{"formula": "cesium tellurite (Cs2TeO3)", "sg": "P321", "xc": "HSE06", "calculated band gap [eV]": 4.69}
{"formula": "Ag2ZnTeI2", "sg": "P3m1", "case": "carriers: electrons", "xc": "PBEsol, with HSE06's band energies", "acoustic phonons' share of the electrons' resistance, to the nearest 5% [%]": 0.0, "electrons' density-of-states mass on HSE06's bands [mₑ]": 0.16}
{"formula": "ZrGa2 intermetallic", "sg": "Cmmm", "xc": "r²SCAN+rVV10, for the best-conducting or the mean polarisation", "remark": "above a zero of ε1 at 1.34 eV that is too damped to count", "energy of the lowest plasmon for the best-conducting or the mean polarisation [eV]": 15.61}
{"formula": "CsBi2CuS4", "sg": "Cmc21", "xc": "r²SCAN+rVV10", "lowest optical vibration [cm⁻¹]": 23, "highest vibration at Γ, with the longitudinal shift [cm⁻¹]": 309, "frequency of Cs in step with its own copies [cm⁻¹]": 68}
{"formula": "ClGa4P3S", "sg": "Pmn2_1", "xc": "r²SCAN+D4", "density-of-states mass of the electrons [mₑ]": 2.76, "electrons' least distance to the next band, among the states near their edge [eV]": 0.00, "electron mass in the lightest direction [mₑ]": 0.47, "electron mass in the heaviest direction [mₑ]": 21.98, "electrons' distance to the next band at their edge [eV]": 0.02, "density-of-states mass of the holes [mₑ]": 0.68}
{"formula": "Cu2MgS2 (copper magnesium sulfide)", "sg": "P-3m1", "xc": "r²SCAN", "density [g/cm³]": 4.62, "energy above competing phases [meV/atom]": 62}
{"formula": "Li2CuTaO4", "sg": "C2/c", "case": "element: O", "xc": "r²SCAN, with a core hole", "mean O 1s binding energy with a core hole [eV]": 529.96, "range of the O 1s binding energies over the sites [eV]": 0.40}
{"formula": "MoBeB (molybdenum beryllium boride)", "sg": "Pmmm", "xc": "r²SCAN", "magnetic moment [μB per atom]": 0.00}
{"formula": "NaF", "sg": "Cmme", "xc": "r²SCAN+rVV10", "magnetic moment [μB per atom]": 0.00}
{"formula": "LiVMo3O12 (lithium vanadium molybdenum oxide)", "sg": "R3", "xc": "r²SCAN+rVV10", "volume [Å³ per atom]": 11.6}
{"formula": "LiRh3H8 (lithium rhodium hydride)", "sg": "Pm-3m", "xc": "PBEsol", "volume [Å³ per atom]": 6.6}
{"formula": "F7GaHg3O", "sg": "P3m1", "xc": "G₀W₀@r²SCAN", "least direct gap by G0W0 from r2SCAN [eV]": 3.87, "excess of the least direct gap over the band gap by G0W0 from r2SCAN [eV]": 0.22}
{"formula": "CoMoN2 (cobalt molybdenum nitride)", "sg": "P6_3/mmc", "xc": "r²SCAN", "formation energy [eV per atom]": -0.35}
{"formula": "RbNaAl2Te4 (rubidium sodium aluminum telluride)", "sg": "I422", "xc": "r²SCAN+rVV10", "formation energy [eV per atom]": -0.87}
{"formula": "Br3FNaSb", "sg": "P-1", "xc": "r²SCAN", "magnetic moment [μB per atom]": 0.00}
{"formula": "Zn2F5 (zinc fluoride)", "sg": "Immm", "xc": "r²SCAN+rVV10", "least plasma energy over polarisations [eV]": 2.06, "share of sunlight that a flat surface absorbs [%]": 54, "plasmonic quality −ε1/ε2 at 633 nm": 0.63, "reflectance at 633 nm [%]": 42}
{"formula": "Cd3Cl6S8Ti4", "sg": "P-3", "xc": "r²SCAN+D4", "volume [Å³ per atom]": 22.6}
{"formula": "YRh2Zn3 intermetallic", "sg": "P6/mmm", "xc": "r²SCAN+rVV10", "formation energy [eV per atom]": -0.58}
{"formula": "CCa3Te", "sg": "Pm-3m", "xc": "r²SCAN", "density [g/cm³]": 3.43, "cohesive energy [eV/atom]": 3.93, "states at Fermi level [per eV per atom]": 0.102}
{"formula": "Ac2MgHfO6 (actinium magnesium hafnium oxide)", "sg": "P2_1/c", "xc": "PBEsol", "magnetic moment [μB per atom]": 0.00}
{"formula": "Li2MgH4 (lithium magnesium hydride)", "sg": "P4_122", "xc": "r²SCAN", "calculated band gap [eV]": 4.16}
{"formula": "LaGa2Al2 intermetallic", "sg": "I4/mmm", "xc": "r²SCAN+rVV10", "formation energy [eV per atom]": -0.56}
{"formula": "Br2GeY2", "sg": "R-3m", "xc": "r²SCAN+D4", "density-of-states mass of the electrons [mₑ]": 2.98, "electrons' least distance to the next band, among the states near their edge [eV]": 2.24, "electron mass in the lightest direction [mₑ]": 0.26, "electrons' distance to the next band at their edge [eV]": 2.49, "density-of-states mass of the holes [mₑ]": 2.58, "holes' least distance to the next band, among the states near their edge [eV]": 0.00}
{"formula": "MgTiRuSn", "sg": "F-43m", "xc": "r²SCAN", "volume [Å³ per atom]": 16.5}
{"formula": "Sn2SiS4", "sg": "P2/c", "xc": "HSE06", "calculated least direct gap [eV]": 1.69, "experimental value": "Sn2SiS4 (monoclinic, P21/c): band gap = 2.0 eV"}
{"formula": "double perovskite Ba2MgMoO6", "case": "gap: G0W0, wavelength: 589, thickness: 500", "xc": "r²SCAN with independent particles and G0W0's gap, at long wavelengths", "long-wave refractive index by independent particles": 2.16, "long-wave birefringence by independent particles": 0.000}
{"formula": "BaSn2S5 (barium tin sulfide)", "sg": "Fd-3m", "xc": "HSE06", "calculated least direct gap [eV]": 2.91}
{"formula": "KLaTe2 (potassium lanthanum telluride)", "sg": "P-3m1", "xc": "r²SCAN+rVV10", "volume [Å³ per atom]": 39.0, "experimental value": "KLaTe2 (R-3m): volume = 38.36 Å³/atom (diffraction)"}
{"formula": "ThNbGe (thorium niobium germanide)", "sg": "P4/nmm", "xc": "r²SCAN", "resistivity at 300 K of a square wire 8 nm wide in r2SCAN [μΩ cm]": 29.4}
{"formula": "thenardite (anhydrous sodium sulfate)", "xc": "Boltzmann equation in r²SCAN", "mean lattice thermal conductivity at 300 K by the Boltzmann equation in r2SCAN [W/(m K)]": 1.84}
{"formula": "Li2AgSn2 intermetallic", "sg": "I4_1/amd", "xc": "r²SCAN, from the optical spectrum", "plasma energy of the free electrons [eV]": 5.58}
{"formula": "NaZr2TiN4 (sodium zirconium titanium nitride)", "sg": "Cmmm", "xc": "a learned potential, quasi-harmonic to first order, on a structure that the potential relaxed and DFT didn't", "mean linear thermal expansion at 300 K by a learned potential [10⁻⁶/K]": 8.4, "mean linear thermal expansion from 300 to 1000 K by a learned potential [10⁻⁶/K]": 9.7, "mean Grüneisen parameter at 300 K by a learned potential": 2.01, "thermal pressure coefficient at 300 K by a learned potential [MPa/K]": 5.61, "thermal expansion along a at 300 K by a learned potential [10⁻⁶/K]": 8.9, "thermal expansion along b at 300 K by a learned potential [10⁻⁶/K]": 6.9}